Computed values

| Compound | Space group | System | Theory | Cell volume per atom [Å^3/atom] | expt. |
|---|---|---|---|---|---|
| InNi$_{2}$Sb | #4 | at 12 GPa | LDA | 14 | - |
| TaSi | Cmmm | - | r2SCAN | 16 | - |
| Cd$_{5}$HgS$_{6}$ | #156 | - | MACE-MPA-0 (machine-learned potential) | 26 | - |
| wurtzite CdS | #186 | - | PBEsol | 25 | volume 25.12 Å³/atom (diffraction) |
| ordered Mg$_{0.25}$Zn$_{0.75}$O | #6 | at 4 GPa | MACE-MPA-0 (machine-learned potential) | 12 | - |
| NiPtRu$_{2}$ | #123 | - | RPBE | 14 | - |
| O$_{4}$VW | #65 | in the ferromagnetic phase | LDA+U | 10 | - |
| CuSn3O4 | P4mm | at 1 GPa | LDA | 15 | - |
| ordered CdS$_{0.75}$Se$_{0.25}$ | #156 | at 3 GPa | PET-OMat-S (machine-learned potential) | 26 | - |
| ordered Pt$_{2}$Ge$_{0.5}$Si$_{0.5}$ | #187 | - | PBE | 16 | - |
| MoP | #187 | +2% (10$\bar{1}$0) biaxial strain | PBE | 15 | unstrained MoP (P-6m2): volume 14.35 Å³/atom (diffraction) |
| zinc-blende AlAs | #216 | -1% (111) biaxial strain | PBE | 23 | unstrained AlAs (F-43m): volume 22.67 Å³/atom (diffraction) |